hexagonal Zn2Zr (P6_3/mmc, #194) by WC => average volume per atom 16.3 Å³ per atom; vs experimental value: Zn2Zr (Fd-3m): volume 16.86 Å³/atom (diffraction)
rhombohedral Li2NbO6Sb (R-3, #148), at the lattice parameters of Li2NbBiO6 by DFT-HSE06 => theoretical energy band gap 4.12 eV
rhombohedral Ca2Ga3Mg (R-3m, #166) by DFT-r2SCAN => formation energy -0.43 eV per atom
SeO2 (C2/c) by optPBE-vdW (remark: without LO-TO splitting) => highest optical phonon frequency at Γ 698 cm⁻¹
trigonal Ge2LaNi2Zr (P-3m1, #164) by DFT-r2SCAN => N(E) within ~0.2 eV of E_F 0.526 states/eV per atom
D03 Fe3Ge by BEEF-vdW => average volume per atom 11.9 Å³ per atom; vs experimental value: Fe3Ge (P63/mmc): volume 12.21 Å³/atom (diffraction)
orthorhombic MoNbSi (Fmmm, #69) by DFT-HSE06 => N(E) within ~0.2 eV of E_F 0.641 states/eV per atom
hexagonal CsLuSe2 (P6_3/mmc, #194), at the lattice parameters of CsLuS2 by DFT-PBEsol => lowest zone-centre optic mode frequency (negative when imaginary) 40.19 cm⁻¹, orientationally averaged electronic relative permittivity ε_r,∞ 6.625, isotropically averaged refractive index n(λ → ∞) 2.574, optical birefringence (extraordinary minus ordinary) -0.180
trigonal La2Rh (P-3m1, #164) by DFT-r2SCAN (remark: without LO-TO splitting) => highest optical phonon frequency at Γ 131 cm⁻¹
trigonal CNbZr (P3m1, #156) by DFT-PBEsol => (ρλ)_ab 8.685 10⁻¹⁶ Ω m², ρλ along the c-axis 11.06 10⁻¹⁶ Ω m²
Sc3AlSi2 (Immm), +2.25% shear strain between [100] and [010] by r²SCAN+rVV10 => N(E) within ~0.2 eV of E_F 0.542 states/eV per atom, energy difference ΔE with respect to the unstrained lattice 3.172 meV/atom, tangential stress 2.422 GPa
hexagonal cobalt monotelluride (P6_3/mmc, #194), at the lattice parameters of CrTe by r²SCAN+SOC => total magnetic moment per atom 0.97 Bohr magnetons per atom
orthorhombic Al3As2Ga2P3 (Imm2, #44) by DFT-r2SCAN => formation energy -0.61 eV per atom
triclinic Ga2H2STe (P1, #1) by PET-OMat-S+D3(BJ) (machine-learned potential) (remark: doubtful: the cell and its end members may not have kept one structure) => ΔE_mix vs. P1 GaSH and P1 GaTeH 16.39 meV/atom
trigonal AsCdP (P3m1, #156) by DFT-HSE06 => theoretical energy band gap 0.00 eV
tetragonal titanium cobalt antimonide (P4/nmm, #129) by DFT-PBEsol => formation energy -0.46 eV per atom